{"formula": "magnesium zinc oxide Mg3ZnO4", "sg": "Pm-3m", "xc": "PBEsol+U", "calculated band gap [eV]": 2.50}
{"formula": "HfGeSi2O8", "sg": "Imm2", "case": "-1% biaxial strain in the (001) plane", "xc": "HSE06@PBE", "calculated band gap [eV]": 4.63}
{"formula": "Li-Pd-Al compound LiPdAl2", "sg": "Fm-3m", "xc": "r2SCAN", "calculated band gap [eV]": 0.00}
{"formula": "wurtzite ZnO", "sg": "P63mc", "case": "+2% uniaxial strain along [1-100], other dimensions held", "xc": "r2SCAN+D3(BJ)-ATM", "calculated band gap [eV]": 1.21, "experiment": "unstrained ZnO (P63mc): band gap 3.4 eV"}
{"formula": "Mg3Zn2S5", "sg": "Immm", "case": "-3% uniaxial strain along [010], other dimensions held", "xc": "HSE06@PBE", "calculated band gap [eV]": 2.24}
{"formula": "SnGe3SeTe3", "sg": "Cm", "xc": "B3PW91", "calculated band gap [eV]": 1.04}
{"formula": "scandium lead niobium oxide ScPb2NbO6", "sg": "Pmm2", "case": "-2% biaxial strain in the (010) plane", "xc": "PBEsol", "calculated band gap [eV]": 2.28, "experiment": "unstrained ScPb2NbO6 (alloy, Pm-3m): band gap 3.2 eV (optical absorption edge)"}
{"formula": "yttrium oxide Y2O3", "sg": "P21/m", "case": "-0.75% biaxial strain in the (010) plane", "xc": "r2SCAN", "calculated band gap [eV]": 3.32, "experiment": "unstrained Y2O3 (cubic, Ia-3): band gap 5.6 eV"}